formula, symmetry, case, lab value, method, result
monoclinic BaLu₂Ni₂O₇, C2/m, -, -, PBE+U, magnetization M 0.17 μB/atom
tetragonal GeO₈Zr₃, P4̄m2, -, GeO8Zr3 (I-42m): volume = 10.91 Å³/atom (diffraction), GGA-PBEsol, atomic volume 10.9 A^3/atom
rock-salt NSc, Fm3̄m, +4.5% biaxial strain in the (001) plane, unstrained NSc (Fm-3m): volume = 11.46 Å³/atom (diffraction), SevenNet-0 (machine-learned potential), atomic volume 12.2 A^3/atom
ZnSiN2, P-6m2, -, -, LDA, lowest zone-centre optic mode frequency (negative when imaginary) -221.2 cm-1